crystal & symmetry & system & measured & method & remark & result \\
\hline
rhombohedral Ag2TeI6 & R-3, No. 148 & - & - & r2SCAN+rVV10+SOC & - & enthalpy of formation -0.46 eV/atom \\
hexagonal Zn3GeAl & P6_3mc, No. 186 & - & - & GGA-PBEsol & - & enthalpy of formation 0.09 eV/atom \\
trigonal ordered Cd0.75Hg0.25S0.5Te0.5 & P3m1, No. 156 & +2% uniaxial strain along [0001], other dimensions held & - & GGA-PBEsol & - & strain-induced change in total energy 2.912 meV atom⁻¹; stress along the uniaxial loading direction (positive for tension) 1.578 GPa \\
HfPt3B & Pm-3m & on the lattice of HfRh3B & - & r²SCAN & - & lowest optical-branch frequency at the BZ center (negative for an imaginary mode) -123.5 cm-1 \\
KCoO2 & P4/nmm & -1% biaxial strain in the (001) plane & unstrained KCoO2 (P4/nmm): volume 14.36 Å³/atom (diffraction) & PET-OMat-S (machine-learned potential) & not the ground state & volume 14.7 Å³ per atom \\
trigonal IrPtCu2Al4 & P3m1, No. 156 & - & - & SOGGA & - & average DOS within approximately ±0.2 eV of the Fermi level 0.291 states/eV per atom \\
Ag2HgSnS2Se2 & Fmm2 & +2.4% biaxial strain in the (001) plane, other dimensions held & - & PET-OMAD-S (machine-learned potential) & without LO-TO splitting & highest optical phonon frequency at Γ 285 cm-1 \\
trigonal TaTi2SiC4 & P3m1, No. 156 & - & - & HSE & without LO-TO splitting & highest optical phonon frequency at Γ 777 cm-1 \\
orthorhombic In2AlP3 & C222_1, No. 20 & - & - & r²SCAN & - & enthalpy of formation -0.50 eV/atom \\
W2B & I4/mcm & - & - & LAK & - & average DOS within approximately ±0.4 eV of the Fermi level 0.469 states/eV per atom \\
hexagonal SrPdO3 & P6_322, No. 182 & - & - & PBEsol+DMFT & - & largest lasting magnetic moment of any d shell in the paramagnetic regime 0.038 Bohr magnetons; largest instantaneous d-shell moment m_inst 1.107 Bohr magnetons \\
monoclinic K3AlGa2O6 & C2/m, No. 12 & - & - & r²SCAN & without LO-TO splitting & highest optical phonon frequency at Γ 586 cm-1 \\
tetragonal ordered In0.25Ga0.5Al0.25Sb & I-42m, No. 121 & - & - & HSE & - & calculated energy band gap 0.81 eV \\
orthorhombic Pd3Pt3Cu2 & Immm, No. 71 & - & - & r2SCAN+SOC & - & average DOS within approximately ±0.4 eV of the Fermi level 1.088 states/eV per atom; ΔH_mix relative to Pt3Cu (P4/mmm) and Pd3Cu (P4/mmm) -21.54 meV atom⁻¹ \\
Zr2Ir & I4/mcm & - & - & OFR2 & - & volume 19.9 Å³ per atom \\
monoclinic Au2ZnSiS2Te2 & C2, No. 5 & - & - & HSE & - & calculated energy band gap 1.80 eV \\